First-principles data

With DFT (PBEsol), we obtain for a (11-20)-oriented surface of FeRh2Ni [P-6m2, #187] (7.8 Å thick layer) (remark: doubtful) a work function of 4.62 eV.

Calculations on PbCdS2 [P4/mmm, #123] with DFT (r2SCAN) yield a volume of 23.5 Å³ per atom.

Calculations on W substituting for Ti in TiTaSi4 [C2] (1 in 5) with DFT (PBEsol) yield a density of states within about 0.4 eV of the Fermi level of 0.424 states/eV per atom.

Calculations on ordered ScAl1.5Ga0.5 [R-3m, #166] with PET-OMAD-S (machine-learned potential) yield an energy of formation of -0.52 eV per atom.

Calculations on the (100) surface of ZrGeO4 [C2/m] (5.6 Å film) with DFT (PBEsol) yield a computed smallest direct gap of 3.721 eV.

With DFT (PBE), we obtain for a (11-20)-oriented surface of In2GaAsSb2 [P3m1, #156] (6.6 Å thick layer) an electron affinity of 4.42 eV.

With DFT (PBEsol), we obtain for TlAlF4 [I4/mcm, #140] (remark: doubtful) a lattice constant c of 12.60 Å. Experimentally, it has a = 5.142, c = 12.807 Å (diffraction).

Calculations on Th2SiGeO8 [I-4m2] with DFT-LDA yield a hole mass (harmonic mean over directions) of 1.321 m_e.